First-principles data

Crystal  Space group  System  Theory  Remark  Result  observed
LiPt₃B  P6/mmm  -  PET-OMat-S (machine-learned potential)  without LO-TO splitting  highest zone-center phonon frequency 636 cm⁻¹  -
Ni₂OS  P3m1  -  MACE-MPA-0 (machine-learned potential)  -  shear modulus (Hill average) 32.17 GPa; Young's modulus (Hill average) 82.19 GPa; elastic constant C11 101.5 GPa; elastic constant C12 48.76 GPa; elastic constant C13 20.99 GPa; elastic constant C33 174.4 GPa  -
ordered SnS₀.₅Se₀.₅  Pmn2₁  -1% biaxial strain in the (010) plane  DFT-LDA  -  volume 24.0 Å³ per atom  -
Ca₃ZnO₄  P4/mmm  -  GGA-PBEsol  -  shear modulus (Hill average) 76.86 GPa; Young's modulus (Hill average) 190.4 GPa; elastic constant C11 216.9 GPa; elastic constant C12 68.70 GPa; elastic constant C13 71.16 GPa  -
ReMoS₂Te₂  P3m1  +1% biaxial strain in the (0001) plane  r2SCAN meta-GGA  -  density of states within about 0.2 eV of the Fermi level 0.435 states/eV per atom  -
Mg₅Zn₂O₇  R-3m  -1.5% uniaxial strain along [11-20]  optB88-vdW  -  calculated smallest direct gap 3.419 eV  -
YAg₃  Fm-3m  on the lattice of YCd3  WC  -  density of states within about 0.2 eV of the Fermi level 0.599 states/eV per atom; mean Fermi velocity 6.124 10⁵ m/s  -
α-gallium  -  at 4 GPa  GGA-PBE  -  longest distance from Ga to its first shell of neighbours 2.756 Å; change in volume -6.691 %  -
Ca₂InCrO₅  Ima2  -  PBE+U  -  lattice constant a 15.06 Å; lattice constant b 5.842 Å; lattice constant c 5.915 Å  -
In₂Sb₂Se₃Te₃  -  2D slab, on the lattice of Bi2Sb2Se3Te3  DFT-LDA  doubtful  work function 5.65 eV  -
BTO  Amm2  +4.5% uniaxial strain along [100]  MACE-MPA-0 (machine-learned potential)  -  energy relative to the unstrained cell 13.14 meV/atom; uniaxial stress, positive in tension 6.872 GPa  -
tungsten triselenide  P2₁/c  -  PET-OMAD-S (machine-learned potential)  -  lowest optical phonon at the zone centre (negative if imaginary) 30.18 cm⁻¹  -
AgInV2O6  P4/mmm  at 4 GPa  GGA-PBEsol  doubtful  largest spin moment on one atom 0.268 μB  -
tetragonal barium carbide  I4/mmm  -  GW (G0W0 from LDA)  -  calculated band gap 3.54 eV  -
cubic potassium cadmium fluoride  -  -  GGA-PBEsol  -  volume 17.0 Å³ per atom  KCdF3 (Pnma): volume 16.13 Å³/atom (diffraction)
Ga₄TeSe₂S  P3m1  -3.6% biaxial strain in the (0001) plane  DFT-LDA  -  volume 22.9 Å³ per atom  -